{"compound": "trigonal HfZrTiS6", "space_group": "P312, trigonal", "system": "in the unit cell of HfZrTiSe6", "method": "HSE06+D3(BJ)", "remark": "without LO-TO splitting", "top zone-centre optical mode [cm⁻¹]": 336}
{"compound": "rhombohedral LaFBrI", "space_group": "R3m, rhombohedral", "method": "BEEF-vdW", "remark": "without LO-TO splitting", "top zone-centre optical mode [cm⁻¹]": 260}
{"compound": "MgSe", "space_group": "R3m", "method": "PET-MAD-S 1.6+D3(BJ) (machine-learned potential)", "remark": "without LO-TO splitting", "top zone-centre optical mode [cm⁻¹]": 324}
{"compound": "triclinic PdS2Cl6", "space_group": "P-1, triclinic", "system": "at 2 GPa", "method": "rVV10", "remark": "doubtful: it relaxed to a cell whose proportions differ from the given one's by over 8%; without LO-TO splitting", "top zone-centre optical mode [cm⁻¹]": 460}
{"compound": "cubic Sc2GaAl", "space_group": "Fm-3m, cubic", "method": "DFT-PBEsol", "remark": "without LO-TO splitting", "top zone-centre optical mode [cm⁻¹]": 285}
{"compound": "Ag5Cu3", "space_group": "P4/mmm", "method": "hybrid DFT (HSE06)", "remark": "without LO-TO splitting", "top zone-centre optical mode [cm⁻¹]": 207}
{"compound": "tetragonal LaAgOSe", "space_group": "P4/nmm, tetragonal", "method": "DFT-PBEsol", "remark": "without LO-TO splitting", "top zone-centre optical mode [cm⁻¹]": 427}
{"compound": "tetragonal NbRhIr2", "space_group": "P4/mmm, tetragonal", "method": "hybrid DFT (HSE06)", "remark": "without LO-TO splitting", "top zone-centre optical mode [cm⁻¹]": 220}
{"compound": "Pb2Zn3CdO6", "space_group": "C2", "method": "DFT-PBEsol", "remark": "without LO-TO splitting", "top zone-centre optical mode [cm⁻¹]": 576}
{"compound": "tetragonal RbIn4I5", "space_group": "I4/m, tetragonal", "system": "(001) plane strained biaxially by +1.5%", "method": "DFT-PBEsol", "remark": "without LO-TO splitting", "top zone-centre optical mode [cm⁻¹]": 114}
{"compound": "Hf2Pd", "space_group": "I4/mmm", "method": "DFT-PBEsol", "remark": "without LO-TO splitting", "top zone-centre optical mode [cm⁻¹]": 174}
{"compound": "trigonal BaIrRhO6", "space_group": "P312, trigonal", "method": "DFT (r2SCAN)", "remark": "without LO-TO splitting", "top zone-centre optical mode [cm⁻¹]": 695}
{"compound": "tetragonal lead diselenide", "space_group": "I4/mcm, tetragonal", "method": "PET-OMAD-S (machine-learned potential)", "remark": "without LO-TO splitting", "top zone-centre optical mode [cm⁻¹]": 251}
{"compound": "tetragonal Li6S2Se", "space_group": "I4/mmm, tetragonal", "method": "PBEsol+U", "remark": "without LO-TO splitting", "top zone-centre optical mode [cm⁻¹]": 478}
{"compound": "scheelite-type calcium molybdate", "space_group": "I41/a, tetragonal", "system": "[110] axis strained uniaxially by +1.5%", "method": "hybrid DFT (HSE06)", "remark": "without LO-TO splitting", "top zone-centre optical mode [cm⁻¹]": 925, "observed": "unstrained CaMoO4 (I41/a): highest zone-centre phonon = 879 cm⁻¹ (spontaneous Raman)"}
{"compound": "trigonal NbTi5C6", "space_group": "P-3m1, trigonal", "method": "GFN1-xTB (tight binding)", "remark": "without LO-TO splitting", "top zone-centre optical mode [cm⁻¹]": 631}
{"compound": "hexagonal Rh6ZnGaSn4", "space_group": "P6/mmm, hexagonal", "method": "MACE-MPA-0 (machine-learned potential)", "remark": "without LO-TO splitting", "top zone-centre optical mode [cm⁻¹]": 248}
{"compound": "trigonal BaRhSiO6", "space_group": "P312, trigonal", "method": "DFT (r2SCAN)", "remark": "without LO-TO splitting", "top zone-centre optical mode [cm⁻¹]": 712}
{"compound": "trigonal ScLaPt2Al2", "space_group": "P-3m1, trigonal", "system": "at 12 GPa", "method": "rev-vdW-DF2", "remark": "without LO-TO splitting", "top zone-centre optical mode [cm⁻¹]": 366}
{"compound": "trigonal silicon carbide", "space_group": "P3m1, trigonal", "system": "(11-20) plane strained biaxially by -1.5%", "method": "GFN1-xTB (tight binding)", "remark": "without LO-TO splitting", "top zone-centre optical mode [cm⁻¹]": 796, "observed": "unstrained SiC (3-layer polytype, F-43m): highest zone-centre phonon = 795 cm⁻¹ (Raman)"}
{"compound": "triclinic Ca2LaRuO6", "space_group": "P-1, triclinic", "method": "DFT (r2SCAN)", "remark": "not the ground state; without LO-TO splitting", "top zone-centre optical mode [cm⁻¹]": 721}
{"compound": "orthorhombic PtBiTe", "space_group": "Pmn21, orthorhombic", "method": "hybrid DFT (HSE06)", "remark": "without LO-TO splitting", "top zone-centre optical mode [cm⁻¹]": 165}
{"compound": "rhombohedral MgHg3ZnTe5", "space_group": "R3m, rhombohedral", "system": "[11-20] axis strained uniaxially by -2.4%", "method": "DFT (r2SCAN)", "remark": "doubtful: differences from other cells or methods may come from unequal k-meshes, smearings or other settings; without LO-TO splitting", "top zone-centre optical mode [cm⁻¹]": 263}
{"compound": "orthorhombic Ba3MgO4", "space_group": "Cmmm, orthorhombic", "method": "PBEsol+D3", "remark": "without LO-TO splitting", "top zone-centre optical mode [cm⁻¹]": 468}
{"compound": "monoclinic Nb3Si5As", "space_group": "C2, monoclinic", "method": "DFT (r2SCAN)", "remark": "without LO-TO splitting", "top zone-centre optical mode [cm⁻¹]": 397}
{"compound": "monoclinic potassium bisulfide", "space_group": "P21/m, monoclinic", "method": "DFT-PBEsol", "remark": "without LO-TO splitting", "top zone-centre optical mode [cm⁻¹]": 2551}
{"compound": "monoclinic Cd2Zn4S2TeSe3", "space_group": "C2, monoclinic", "method": "SevenNet-l3i5+D3(BJ) (machine-learned potential)", "remark": "without LO-TO splitting", "top zone-centre optical mode [cm⁻¹]": 277}
{"compound": "tetragonal Sr2GeTe2F2", "space_group": "P-4m2, tetragonal", "method": "hybrid DFT (HSE06)", "remark": "without LO-TO splitting", "top zone-centre optical mode [cm⁻¹]": 266}
{"compound": "tetragonal RbKMgH4", "space_group": "I4mm, tetragonal", "system": "at 5 GPa", "method": "PBEsol+D4", "remark": "without LO-TO splitting", "top zone-centre optical mode [cm⁻¹]": 1393}
{"compound": "tetragonal Sr2In2O5", "space_group": "I-42m, tetragonal", "method": "r2SCAN+D4", "remark": "without LO-TO splitting", "top zone-centre optical mode [cm⁻¹]": 669}
{"compound": "hexagonal scandium monosulfide", "space_group": "P63/mmc, hexagonal", "method": "DFT-PBEsol", "remark": "without LO-TO splitting", "top zone-centre optical mode [cm⁻¹]": 315}
{"compound": "tetragonal MgNa2SnTe4", "space_group": "I-4, tetragonal", "method": "DFT-PBEsol", "remark": "without LO-TO splitting", "top zone-centre optical mode [cm⁻¹]": 269}